At the r2SCAN level, Sr2Sb2O2Se3 [C2/m] shows an average distance between Sr and its 3 nearest neighbours of 2.502 Å.

At the PET-OMat-S (machine-learned potential) level, a neutral Zn vacancy defect in HfWZn4 [F-43m, no. 216] (24-atom cell, from the pure elements) shows an energy of formation of 1.64 eV.

According to PBEsol, HfZr5VSb2 [Amm2, no. 38] has a heat of formation of -0.45 eV per atom.

According to HSE06, Ca3GaO [Pm-3m, no. 221] has a near-Fermi-level density of states (DOS, window half-width ≈ 0.4 eV) of 0.414 states/eV per atom.

At the r²SCAN+rVV10 level, Rh2NiAl4 [R-3m, no. 166] shows a volume of 14.1 Å³ per atom.

According to HISS, MoBr3 [Pmmn] has a theoretical widest DOS gap near the Fermi level E_F of 3.814 eV, a theoretical energy gap between occupied and unoccupied states of 3.814 eV and a largest local magnetic moment (spin contribution) of 2.287 Bohr magnetons.

At the r2SCAN level, Zr3TiTa6Si8 [P1, no. 1] shows an average distance between Zr and its 12 nearest neighbours of 3.011 Å.

According to HSE06, the (11-20) surface of InAl4P3Sb2 [R3m] (4.1 Å film) has a nearest-neighbor distance averaged over all atoms of 2.382 Å, a film thickness (nucleus to nucleus) of 3.017 Å and a shortest nearest-neighbor distance of 2.286 Å.

According to LDA, a (100)-oriented surface of Ir2Co4Pt [Imm2, no. 44] (5.2 Å film) has a vacuum work function of 4.81 eV.

At the r²SCAN+SOC level, HfTa3Si2 [Fmm2, no. 42] (remark: doubtful: it includes the strain energy of another functional's geometry) shows a heat of formation of -0.65 eV per atom.

According to LDA, a neutral As vacancy defect in B6N3P2As [P3m1, no. 156] (48-atom cell, from the pure elements) (remark: doubtful: it includes the strain energy of another functional's geometry) has an energy of formation of 2.71 eV.

According to r²SCAN+D3(BJ), a (11-20)-oriented surface of SrPtO3 [R-3, no. 148] (11.1 Å film) has an ionization potential of 4.73 eV.

According to N12-SX, a (11-20)-oriented surface of RaCd2P2 [P-3m1, no. 164] (4.4 Å film) has a theoretical minimum direct energy gap of 1.619 eV.

At the r²SCAN+rVV10 level, a (010)-oriented surface of Ti3Cu2Al4 [C2/m, no. 12] (8.5 Å film) shows a vacuum work function of 4.59 eV.

At the PBEsol level, the (110) surface of AgIn5 [P4/mmm] (4.6 Å film) shows a vacuum work function of 4.18 eV.

According to WC, a (110)-oriented surface of Ga3PAs2 [C2221, no. 20] (10.6 Å film) (remark: doubtful: it includes the strain energy of another functional's geometry) has a specific surface energy of 1.03 J/m^2.

At the PET-OMat-S (machine-learned potential) level, L12 TaCo3 [Pm-3m] shows a volume of 12.0 Å³ per atom. Experiment gives it a volume of 12.36 Å³/atom (diffraction).

At the r²SCAN+D3(BJ) level, W on the In site in InAs (indium(III) arsenide) (1 in 16) (remark: doubtful) shows a total spin moment m_s of the cell of 1.074 Bohr magnetons and a largest local magnetic moment (spin contribution) of 0.666 Bohr magnetons.

According to r2SCAN, CsCuCdS2 [Cmme] has a heat of formation of -0.90 eV per atom.

According to r2SCAN, a (11-20) thin film of ordered InP0.75Sb0.25 (about 11 Å thick ({110} on the underlying cubic axes)) has a theoretical band gap of 1.07 eV.

According to HSE06, In5AlAs6 [P31m, no. 157] has a theoretical minimum direct energy gap of 0.762 eV.

At the r²SCAN+D3(BJ)+SOC level, ScPtAg [P21/m, no. 11] shows a near-Fermi-level density of states (DOS, window half-width ≈ 0.4 eV) of 0.469 states/eV per atom.

At the r2SCAN level, Au on the Cr site (site 2 of 2) in Cr2MoVO6 [R3, no. 146] (1 in 8) (remark: doubtful: it includes the strain energy of another functional's geometry) shows a ΔE_sub of 4.86 eV.

At the r2SCAN level, Mg3HfZr12 [P4/mmm, no. 123] shows a near-Fermi-level density of states (DOS, window half-width ≈ 0.4 eV) of 1.052 states/eV per atom.